Computed values

With r2SCAN+rVV10, we obtain for RbRhNpSe3 (space group No. 11) a volume of 29 Å³/atom.
When Nd3Si2S8I (C2/c) is measured, the volume is 23.49 Å³/atom (diffraction). With r2SCAN, we obtain for Nd3Si2S8I (space group No. 15) a volume of 24 Å³/atom.
Calculations on CeMgSbN (space group No. 129) with r2SCAN yield a volume of 22 Å³/atom.
Calculations on Hf6RuAl2 (space group No. 189) with r2SCAN yield a volume of 20 Å³/atom.